According to HSE06+D3, siderite (iron carbonate) (remark: D3 may have made this false) has a spin moment of Fe of 3.49 μB. In experiments on FeCO3 (R-3c), the ordered moment is 5 μB (calcite type, for Fe, neutron diffraction).
According to B3LYP, potassium trihydrogen selenite (KH₃Se₂O₆) [Pbcn] has a lattice constant a of 16.597 Å, a lattice constant b of 6.564 Å and a lattice constant c of 6.595 Å.
According to BLYP, Sn₄As₃ [R3̄m] (remark: the same as without the splitting, since it is a metal in BLYP) has a highest phonon at Γ with LO-TO splitting of 158 cm⁻¹.
According to BEEF-vdW, Fe2TiO4 [Imma] has a formation energy of -1.86 eV/atom. In the lab, Fe2TiO4 (ulvospinel, Fd-3m) shows a formation enthalpy of -1488.5 kJ/mol (298 K).
According to DFT (r2SCAN), iridium(III) sulfide (Ir₂S₃) [Pbcn] has a formation energy of -0.50 eV/atom. When Ir2S3 (Pbcn) is measured, the formation enthalpy is -234 kJ/mol.
According to BLYP, Ni₅Pr [P6/mmm] has a lattice constant a of 5.079 Å and a lattice constant c of 4.029 Å. Measurements on it find a = 4.968, c = 3.973 Å (D2d).
At the r2SCANh level, lead metasilicate (PbSiO₃) [P2/c] shows a formation energy of -2.38 eV/atom. As measured, it has a formation enthalpy of -273.83 kcal/mol (alamosite).
According to rev-vdW-DF2, D023 zirconium trialuminide [I4/mmm] has a volume of 17.3 Å³/atom. Measurements on it find a volume of 17.34 Å³/atom (diffraction).
At the DFT (r2SCAN) level, AlNb₄C₃ MAX phase shows an elastic constant C13 of 134 GPa, an elastic constant C33 of 361 GPa and an elastic constant C44 of 167 GPa.
According to r2SCAN-L, gamma-CuBr [F-43m] has a lattice constant a of 5.674 Å. Measurements on it find a = 5.68 Å (cubic).
According to B3LYP, reedmergnerite (NaSi₃BO₈) has an isotropic shear modulus of 50.2 GPa, an isotropic Young's modulus of 122 GPa, an isotropic Poisson's ratio of 0.221, an elastic constant C11 of 227 GPa, an elastic constant C12 of 13.9 GPa and an elastic constant C13 of 47.3 GPa.
According to HSE06+D3, cadmium silicon phosphide chalcopyrite has a calculated band gap of 1.93 eV. Measurements on it find a band gap of 2.1 eV (chalcopyrite, 300 K).
At the revPBE level, NaCaB₅O₆(OH)₆·5H₂O [P1̄] shows a lattice constant a of 6.916 Å, a lattice constant b of 9.378 Å, a lattice constant c of 13.282 Å, a cell angle α of 104.00 degrees, a cell angle β of 90.12 degrees and a cell angle γ of 113.17 degrees.
At the optB88-vdW level, cubic Laves phase Cr₂Nb shows an isotropic shear modulus of 51.5 GPa, an isotropic Young's modulus of 144 GPa, an isotropic Poisson's ratio of 0.396, an elastic constant C11 of 289 GPa, an elastic constant C12 of 202 GPa and an elastic constant C13 of 202 GPa. Experimentally, it has a shear modulus of 81.7 GPa (experiment quoted from Thoma et al. 1997), a Young's modulus of 214.1 GPa (experiment quoted from Chu et al. 1995) and a Poisson's ratio of 0.34 (experiment quoted from Chu et al. 1995).
According to RPA, iodine monochloride (ICl) [P2₁/c] (using the r2SCAN-rVV10 relaxed structure) has a cohesive energy of 1.34 eV per atom.
At the HSEsol level, rock salt silver bromide shows an electronic permittivity of 5.15. In the lab, it shows an electronic permittivity of 4.62 (298 K).
At the DFT (r2SCAN) level, 1T-ZrSe2 [P-3m1] (remark: without LO-TO splitting) shows a highest zone-center phonon of 249 cm-1.
According to r2SCAN+rVV10, Cr7C3 [Pnma] has a lattice constant a of 4.482 Å, a lattice constant b of 6.924 Å and a lattice constant c of 11.921 Å. As measured, Cr7C3 (Pnma) has a = 4.526, b = 7.01, c = 12.142 Å (diffraction, on the paper's own axes).
According to DFT (r2SCAN), terbium indate (TbInO₃) [P6₃cm] has a volume of 14.1 Å³/atom. Measurements on TbInO3 (P63cm) find a volume of 14.14 Å³/atom (273 K, diffraction).
According to G0W0 from HSE06, In₃Ru [P4₂/mnm] (structure from r2SCAN relaxation) has a calculated band gap of 0.55 eV.
At the vdW-DF2 level, double perovskite barium magnesium tungstate [Fm3̄m] shows a formation energy of -3.10 eV/atom.
At the PBE+U level, MnPb₂O₄ [P4̄2₁c] shows a spin moment of Mn of 2.78 μB.
According to LAK, D8m pentavanadium trisilicide has a spin moment of V of 0.83 μB.
According to LAK, triclinic copper tungstate has a formation energy of -1.93 eV/atom. When CuWO4 (P-1) is measured, the formation enthalpy is -1105 kJ/mol (298 K).